First-principles data

## χ-WCo$_{3}$
HSEsol results
remark: doubtful
average volume per atom: 11.2 A^3/atom
measured: volume 11.69 Å³/atom (diffraction)

## InGaBi$_{2}$ [P$\bar{4}$m2]
r2SCAN results
remark: metallic, and in good metals electrons carry most of the heat; the lattice part leaves out scattering by electrons, so may be too high
lowest ω$_{opt}$(Γ) (< 0 if imaginary): 28.14 1/cm
mean phonon thermal conductivity κ$_{ph}$ at a temperature of 300 K: 7.346 W/(m K)
κ$_{L}$ (⊥ c, 300 K): 7.408 W/(m K)
lattice contribution to the c-axis thermal conductivity at room temperature: 7.222 W/(m K)
isotopically pure lattice thermal conductivity κ$_{pure}$ at room temperature, averaged over x, y and z: 7.366 W/(m K)

## Ba3MoO6 [R-3]
r2SCAN results
enthalpy of formation: -2.75 eV atom⁻¹

## Mg$_{2}$Y$_{2}$CuAu$_{3}$ [I4mm]
HSE06 results
enthalpy of formation: -0.59 eV atom⁻¹

## W3Se2Te4 [P3m1]
optB88-vdW results
average volume per atom: 25.9 A^3/atom

## Sc$_{2}$S$_{3}$ [C2/m], -2.25% uniaxial deformation along [010]
r2SCAN results
static dielectric constant ε$_{0}$: 18.3

## Cs$_{2}$PdCuCl$_{6}$ [I4/mmm]
PBEsol results
enthalpy of formation: -1.20 eV atom⁻¹

## InAuZrCl$_{6}$ [P3m1]
SevenNet-l3i5 (machine-learned potential) results
remark: doubtful: it relaxed to a cell whose proportions differ from the given one's by over 8%
highest Γ-point phonon frequency of the simulation cell: 314.4 1/cm
mixing energy relative to In$_{2}$ZrCl$_{6}$ and Au$_{2}$ZrCl$_{6}$ in the P$\bar{3}$m1 structure: -5.571 meV/atom

## In$_{5}$AlAs$_{3}$Bi$_{3}$ [P3m1], -3% uniaxial deformation along [11$\bar{2}$0]
HSE06 results
computed E$_{g}$: 0.00 eV

## SrKTlO$_{2}$ [C2/m]
HSE06+D3(BJ) results
harmonic average of the effective mass of holes over crystal directions: 1.338 mₑ

## Cd$_{3}$Zn$_{2}$S$_{4}$Se [R3m], -1% uniaxial deformation along [11$\bar{2}$0]
Stillinger-Weber (force field) results
E$_{strain}$: 0.766 meV/atom
uniaxial stress (+ tensile, − compressive): -1.042 GPa

## Rh [P6$_{3}$/mmc]
r2SCAN-L results
remark: doubtful
avg. Fermi velocity v$_{F}$: 3.817 10⁵ m/s

## La2PdCu3 [Pmm2]
HSE06 results
remark: doubtful: it includes the strain energy of another functional's geometry
enthalpy of formation: -0.43 eV atom⁻¹

## SbTeS2 [P1], on the lattice of AsTeS2
r2SCAN+D3(BJ) results
lowest ω$_{opt}$(Γ) (< 0 if imaginary): 43.89 1/cm

## TaMo$_{3}$Au$_{2}$ [Amm2]
rSCAN results
remark: doubtful: it includes the strain energy of another functional's geometry
mixing energy relative to Ta$_{2}$Au and Mo$_{2}$Au in the Fmmm structure: -41.27 meV/atom

## ZnGa$_{2}$SeS$_{3}$ [Cm]
PBEsol results
conduction-band effective mass: 0.18 mₑ